Simulation summary

When InSe (space group F4̄3m) is calculated with r2SCAN+D4, the theoretical band gap is 0.00 eV. Experiment gives InSe (phase not stated) a band gap of 1.23 eV (single crystal, 298 K, indirect).
When Ge₂Si (space group P3̄m1) is calculated with optB86b-vdW, the theoretical band gap is 0.52 eV.
When ordered PdGe₀.₅Si₀.₅ (space group P4/mmm) (P = 8 GPa) is calculated with rSCAN, the theoretical band gap is 0.00 eV.
When Mo₂Si₆W (space group C222) (biaxially strained by +1% in the (010) plane, cell otherwise fixed) is calculated with PBEsol, the theoretical band gap is 0.00 eV.
We ran HSEsol on cuprite (Cu₂O) (+1.5% [001] uniaxial strain, lateral dimensions fixed) and found that its theoretical band gap is 1.85 eV. As measured, unstrained Cu2O (Pn-3m) has a band gap of 2.17 eV.
When Al₅As₄InP₂ (space group Pmm2) (under biaxial strain of +2.4% in the (010) plane) is calculated with HSE06@PBE, the theoretical band gap is 1.80 eV.
We ran PBEsol on ordered Sc₀.₅Al₀.₅N (space group R3̄m) (+3% [112̄0] uniaxial strain, lateral dimensions fixed) and found that its theoretical band gap is 0.68 eV.
When CdNi2O4 (space group Fd-3m) (+0.75% biaxial strain in the (110) plane) is calculated with PBEsol, the theoretical band gap is 0.00 eV.
We ran PBE+D3 on GeGa4Te7 (space group P-3m1) and found that its theoretical band gap is 0.00 eV.
When MgO₄Se (space group Cmcm) (with the lattice vectors of MgSO₄) is calculated with HSE06@PBE, the theoretical band gap is 5.21 eV.
We ran PBE on Ir7Ni (space group C2/m) (+1.2% biaxial strain in the (100) plane) and found that its theoretical band gap is 0.00 eV.
We ran PBE on BGaSbTi₆ (space group P6̄) (+1% [0001] uniaxial strain, lateral dimensions fixed) and found that its theoretical band gap is 0.00 eV.
We ran HSE03 on Pb4SSeTe2 (space group P2/m) (+3.6% shear strain between [100] and [010]) and found that its theoretical band gap is 0.76 eV.
We ran rSCAN on InN₆Sc₄Y (space group C2/m) and found that its theoretical band gap is 1.19 eV.
When Al₂BInN₄ (space group P3m1) is calculated with GW (G0W0@PBEsol), the theoretical band gap is 2.15 eV.
When Ge5Si2C (space group P3m1) (-1% biaxial strain in the (0001) plane) is calculated with GFN1-xTB (tight binding), the theoretical band gap is 0.00 eV.
We ran PBEsol on Bi₃InSeTe₅ (space group Cm) and found that its theoretical band gap is 0.24 eV.
We ran HSE06@PBE on SSe₂Zn₃ (space group Cmc2₁) (biaxially strained by -4.5% in the (100) plane, cell otherwise fixed) and found that its theoretical band gap is 3.10 eV.
We ran GW (G0W0@LDA) on zinc-blende ZnSe (space group F-43m) (+2% biaxial strain in the (111) plane, other dimensions held) and found that its theoretical band gap is 1.55 eV. As measured, ZnSe (F-43m) has a band gap of 2.7 eV (p-type).
When an ultrathin sheet of S₂Zr is calculated with HSEsol, the theoretical band gap is 1.84 eV.
When 1T-HfSe₂ (space group P3̄m1) is calculated with HSE06, the theoretical band gap is 0.91 eV. Experimentally, it has a band gap of 1.13 eV (CdI2 type, indirect, optical absorption).
We ran r2SCAN on AgAlNa₄Sn₂ (space group C2/m) and found that its theoretical band gap is 0.00 eV.
We ran PBE on α-MoSi₂ (space group I4/mmm) and found that its theoretical band gap is 0.00 eV.
When MnTe (space group P6₃/mmc) (P = 4 GPa) is calculated with revPBE, the theoretical band gap is 0.00 eV. Measurements on MnTe (P63/mmc) find a band gap of 1.3 eV (roughly, an indirect gap, at liquid-helium temperature, on a bulk sample).